Simulation summary

We ran r²SCAN on hexagonal YPtSn [P63mc] and found that its volume per atom is 22.2 A^3/atom.
When rhombohedral Mg7Sn2Te3 [R3m] is calculated with r²SCAN, the ΔHf is -0.61 eV/atom.
When orthorhombic TlBi2CuTe4 [Cmc21] is calculated with r2SCAN+rVV10, the volume per atom is 32.0 A^3/atom.
When tetragonal KNiAs [P4/nmm] is calculated with r2SCAN+rVV10, the ΔHf is -0.38 eV/atom.
When A15 V3Rh is calculated with GGA-PBE, the ΔHf is -0.33 eV/atom.
We ran GGA-PBE on rhombohedral CaGe(BO3)2 [R-3] and found that its ΔHf is -2.38 eV/atom.
When LiYTe2 [I41/amd] is calculated with r2SCAN+rVV10, the mass density is 5.09 g/cc, the energy relative to competing phases is 27 meV/atom and the atomization energy per atom is 4.25 eV/atom.
We ran GGA-PBE on tetragonal CsHg4Bi3 [P4/mmm] and found that its magnetization M is 0.00 μB/atom.
We ran r2SCAN+U on NaFeGe2O6 pyroxene and found that its mass density is 4.52 g/cc and its energy relative to competing phases is -13 meV/atom.
We ran PBEsol, Reuss's bound at 300 K on TlAgCdSe2 [P2/m] and found that its bulk modulus in the Reuss approximation at 300 K calculated with the PBEsol functional is 35.3 GPa.
When tetragonal ordered ZnTe0.75S0.25 [I-42m] is calculated with r2SCAN+rVV10, the energy relative to competing phases is 30 meV/atom.
When orthorhombic Mn2NiP6 [Pnnm] is calculated with GGA-PBE, the volume per atom is 13.2 A^3/atom.
We ran r²SCAN on hexagonal YMnGe [P63/mmc] and found that its magnetization M is 0.00 μB/atom.
When ScNiIr2B [P4/mbm] is calculated with r²SCAN, the theoretical energy band gap is 0.00 eV.
We ran r²SCAN on monoclinic Li2HgPd2O4 [C2/m] and found that its ΔHf is -1.02 eV/atom.
We ran r2SCAN+rVV10 on orthorhombic sodium metasilicate [Cmc21] and found that its G is 37 GPa and its Young's modulus E is 95 GPa.
When monoclinic NaInP2 [P21] is calculated with HSE, the theoretical energy band gap is 1.19 eV.
When Mn2AlOsO6 [R3] is calculated with r2SCAN+U, the volume per atom is 10.6 A^3/atom.
We ran r²SCAN on tetragonal GaOF [P41212] and found that its mass density is 5.20 g/cc, its energy relative to competing phases is 14 meV/atom and its atomization energy per atom is 4.62 eV/atom.
When orthorhombic KCuS [Pnma] is calculated with GGA-PBE, the magnetization M is 0.00 μB/atom.
When Li3BO3 [R3] is calculated with r²SCAN, the volume per atom is 9.0 A^3/atom. In the lab, Li3BO3 (P21/c) shows a volume of 8.74 Å³/atom (diffraction).
When rock-salt lead selenide [Fm-3m] is calculated with r²SCAN, the r2SCAN-calculated ε_inf is 17.59. Measurements on it find an electronic permittivity of 22.9 (low temperature).
We ran r2SCAN+rVV10 on monoclinic RbRe3Br10 [C2/m] and found that its volume per atom is 29.1 A^3/atom.
When hexagonal NbRuSi [P-62m] is calculated with r²SCAN, the bulk modulus B is 246 GPa.